Within DFT-HSE06, orthorhombic N3TaZn2 (#36) is found to have a computed bandgap of 3.5 eV. In the lab, N3TaZn2 (alloy, P63mc) shows a band gap of 2.4 eV (film, UV-Vis absorption).

Within r2SCAN+rVV10, monoclinic HgMg2Te3 (#9) is found to have a mass density of 5.17 g/cc, an energy relative to competing phases of 12 meV/atom and a cohesive energy of 2.69 eV/atom.

Within DFT-r2SCAN, Er2Ir2In (P4/mbm) is found to have an enthalpy of formation of -0.8 eV/atom.

A dilute solid solution of gold in tetragonal Hf4N5 (#87) was studied in DFT (LDA), where its gold heat of solution equals 3.48 eV, its heat of solution of gold at its solubility limit equals 3.48 eV and its lattice volume change per dissolved gold atom equals 6.0 Å³.

The (130) surface of ZnInGeAs3 (C2221) was studied in DFT-r2SCAN (remark: on (130), N next to Ge, H to As), where its NH3 dissociation barrier relative to the adsorbed molecule at the r2SCAN level equals 0.93 eV, its transition-state (TS) energy for NH3 splitting at the r2SCAN level equals -0.24 eV and its NH3 dissociated-state energy with the fragments next to each other (r2SCAN meta-GGA) equals -0.70 eV.

Within DFT-HSE06, monoclinic AlLi5O8Si2 (#4) is found to have a computed bandgap of 6.6 eV.

CsInI2 (P21/c) was studied in r2SCAN+rVV10, where its enthalpy of formation equals -1.1 eV/atom.

A neutral Se vacancy in BiCuPdSe3 (P212121) was studied in DFT-r2SCAN, where its change in net spin moment caused by a single vacancy equals 0.00 μ_B.